First-principles data

FeCo2Ni in I-4 | DFT-r2SCAN | largest local moment 2.96 Bohr magnetons | μ_0M_s 1.90 T | magnitude of the spin polarisation of the Fermi-level density of states 69 % | magnetic energy difference ΔE = E_other − EFM (lowest-energy other order) 144 meV per magnetic atom
ScWO4 in Cmmm | r²SCAN+U | largest local moment 0.45 Bohr magnetons | μ_0M_s 0.00 T | magnetic energy difference ΔE = E_other − EFM (lowest-energy other order) -1.8 meV per magnetic atom
ZnCoSe2 in P3m1 | DFT-r2SCAN | largest local moment 2.34 Bohr magnetons | μ_0M_s 0.00 T | magnetic energy difference ΔE = E_other − EFM (lowest-energy other order) -107 meV per magnetic atom
CsMnTiBr6 in P312 | r²SCAN+U+rVV10 (remark: the magnetic order is undecided) | largest local moment 4.55 Bohr magnetons | μ_0M_s 0.21 T | magnetic energy difference ΔE = E_other − EFM (lowest-energy other order) 0.0 meV per magnetic atom
LiFeVO4 in Cmcm | r²SCAN+U | largest local moment 3.42 Bohr magnetons | μ_0M_s 0.00 T | magnetic energy difference ΔE = E_other − EFM (lowest-energy other order) -8 meV per magnetic atom
MnTiI2Cl2 in P-3m1 | r²SCAN+U+rVV10 (remark: the magnetic order is undecided) | largest local moment 4.59 Bohr magnetons | μ_0M_s 0.48 T | magnetic energy difference ΔE = E_other − EFM (lowest-energy other order) 0.0 meV per magnetic atom
triiron silicide in Pm-3m | DFT-r2SCAN | largest local moment 2.65 Bohr magnetons | μ_0M_s 1.90 T | magnitude of the spin polarisation of the Fermi-level density of states 5 % | magnetic energy difference ΔE = E_other − EFM (lowest-energy other order) 131 meV per magnetic atom; vs observed: Fe3Si (Fm-3m): ordered moment 1.2 μB (for Fe), saturation magnetisation 1.24 T
NaCrGe2O6 in C2/c | DFT-PBE | largest local moment 2.36 Bohr magnetons | μ_0M_s 0.29 T | magnetic energy difference ΔE = E_other − EFM (lowest-energy other order) 0.0 meV per magnetic atom
EuRu2Ge2 in Fddd | DFT-r2SCAN | largest local moment 6.80 Bohr magnetons | μ_0M_s 0.81 T | magnitude of the spin polarisation of the Fermi-level density of states 69 % | magnetic energy difference ΔE = E_other − EFM (lowest-energy other order) 8 meV per magnetic atom
Li3Mn2(PO4)3 in P-1 | r²SCAN+U | largest local moment 3.39 Bohr magnetons | μ_0M_s 0.00 T | magnetic energy difference ΔE = E_other − EFM (lowest-energy other order) -2 meV per magnetic atom
PbCuFeS3 in Cc | DFT-r2SCAN | largest local moment 3.37 Bohr magnetons | μ_0M_s 0.00 T | magnetic energy difference ΔE = E_other − EFM (lowest-energy other order) -282 meV per magnetic atom
Mg2AlCr3O8 in R-3m | r²SCAN+U | largest local moment 2.44 Bohr magnetons | μ_0M_s 0.00 T | magnetic energy difference ΔE = E_other − EFM (lowest-energy other order) -20 meV per magnetic atom
Mn2CrO6 in Cm | r²SCAN+U | largest local moment 2.61 Bohr magnetons | μ_0M_s 0.00 T | magnetic energy difference ΔE = E_other − EFM (lowest-energy other order) -12 meV per magnetic atom
MnHfF6 in R-3 | r²SCAN+U | largest local moment 4.28 Bohr magnetons | μ_0M_s 0.00 T | magnetic energy difference ΔE = E_other − EFM (lowest-energy other order) -1 meV per magnetic atom
Sr2Co2O5 in Cc | DFT-r2SCAN | largest local moment 2.69 Bohr magnetons | μ_0M_s 0.00 T; vs observed: SrCoO2.5 (Ima2): ordered moment 3.12 μB (for Co, give or take 0.13, the larger of two, on the octahedral site, at 10 K, by neutron diffraction, on a powder)
FeVOF5 in P2_1 | DFT-PBE | largest local moment 3.67 Bohr magnetons | μ_0M_s 0.41 T | magnitude of the spin polarisation of the Fermi-level density of states 100 % | magnetic energy difference ΔE = E_other − EFM (lowest-energy other order) 44 meV per magnetic atom
Li2VO3 in R-3c | DFT-r2SCAN | largest local moment 0.85 Bohr magnetons | μ_0M_s 0.24 T | magnitude of the spin polarisation of the Fermi-level density of states 100 % | magnetic energy difference ΔE = E_other − EFM (lowest-energy other order) 12.8 meV per magnetic atom
Mn2CrOsO6 in R3 | r²SCAN+U | largest local moment 4.10 Bohr magnetons | μ_0M_s 1.10 T | magnetic energy difference ΔE = E_other − EFM (lowest-energy other order) 6.9 meV per magnetic atom
GdCuPb in P6_3mc | DFT-r2SCAN | largest local moment 7.12 Bohr magnetons | μ_0M_s 0.00 T | magnitude of the spin polarisation of the Fermi-level density of states 0.0 % | magnetic energy difference ΔE = E_other − EFM (lowest-energy other order) -17 meV per magnetic atom
NH4WCl4 in C2 | r²SCAN+rVV10 | largest local moment 1.15 Bohr magnetons | μ_0M_s 0.15 T
RaNiIO6 in P312 | DFT-r2SCAN (remark: the magnetic order is undecided) | largest local moment 0.87 Bohr magnetons | μ_0M_s 0.09 T | magnetic energy difference ΔE = E_other − EFM (lowest-energy other order) 0.0 meV per magnetic atom
MnCrSbO6 in P-421m | r²SCAN+U | largest local moment 2.78 Bohr magnetons | μ_0M_s 0.75 T | magnitude of the spin polarisation of the Fermi-level density of states 100 % | magnetic energy difference ΔE = E_other − EFM (lowest-energy other order) 7 meV per magnetic atom
Mn3OsO6 in P1 | r²SCAN+U | largest local moment 4.00 Bohr magnetons | μ_0M_s 0.32 T | magnetic energy difference ΔE = E_other − EFM (lowest-energy other order) -8 meV per magnetic atom
Mn4GeSe2 in I4/mmm | DFT-r2SCAN | largest local moment 4.03 Bohr magnetons | μ_0M_s 0.00 T | magnetic energy difference ΔE = E_other − EFM (lowest-energy other order) -367 meV per magnetic atom